Computed values

trigonal Ga3In2ScN6 (space group P31m, trigonal) by LDA (remark: doubtful) => hole mass (harmonic mean over directions) 2.433 m_e
hexagonal Mo2TiN3 (space group P63/mmc, hexagonal) by LDA (remark: doubtful: it includes the strain energy of another functional's geometry) => formation energy -1.22 eV per atom
tetragonal NbHfCN (space group P4/mmm, tetragonal) by PBEsol => density of states within about 0.2 eV of the Fermi level 0.349 states/eV per atom, mean Fermi velocity 8.012 10⁵ m/s, shear modulus (Hill average) 192.9 GPa, Young's modulus (Hill average) 476.9 GPa, elastic constant C11 569.8 GPa, elastic constant C12 248.7 GPa
orthorhombic NiPtGeSi (space group Pmn21, orthorhombic) by r²SCAN (remark: doubtful: it includes the strain energy of another functional's geometry) => formation energy -0.47 eV per atom
γ-dicalcium silicate (space group Pnma, orthorhombic), +1% biaxial strain in the (100) plane by rigid-ion Morse (force field) => volume 14.0 Å³ per atom [observed: unstrained Ca2SiO4 (Pnma): volume = 13.81 Å³/atom (diffraction)]
Ga4AlN5 (space group R-3m) by PET-MAD-S 1.6 (machine-learned potential) => lowest optical phonon at the zone centre (negative if imaginary) 100.0 cm⁻¹
monoclinic V3TiO8 (space group Cm, monoclinic), -2.4% biaxial strain in the (001) plane by PBEsol => net magnetic moment 0.25 μB per atom
trigonal Ga2In2SSe3 (space group P3m1, trigonal) by PBE+D3(BJ) => volume 26.0 Å³ per atom
monoclinic NbTaLi2O6 (space group C2, monoclinic), +1% uniaxial strain along [010] by PBE => hole mass (harmonic mean over directions) 1.474 m_e
Pd2RuCoGe2 (space group P-6m2) by PBEsol (remark: doubtful) => largest spin moment on one atom 0.270 μB
tetragonal La2O3 (lanthanum oxide) (space group P-4m2, tetragonal) by r²SCAN => volume 18.6 Å³ per atom [observed: La2O3 (Ia-3): volume = 18.62 Å³/atom (diffraction)]
orthorhombic CoVSi (space group Pnma, orthorhombic), -1% biaxial strain in the (001) plane by PET-OMAD-S (machine-learned potential) => volume 11.5 Å³ per atom [observed: unstrained CoVSi (Pnma): volume = 12.23 Å³/atom (293 K, diffraction)]
Na3BN2 (space group P21/c) by PBEsol => mean electron effective mass 0.45 electron masses
Li2MgPb (space group P63/mmc) by PBEsol => lattice constant a 4.861 Å, lattice constant c 8.628 Å, density 4.615 g/cm³, mean distance to the nearest neighbour 2.833 Å
ZrWN2 (space group P-6), -3% biaxial strain in the (0001) plane by SCAN => calculated band gap 0.00 eV
tetragonal AlGaScN3 (space group I4mm, tetragonal), -3% biaxial strain in the (001) plane, other dimensions held by revPBE (remark: doubtful) => mean electron effective mass 0.24 electron masses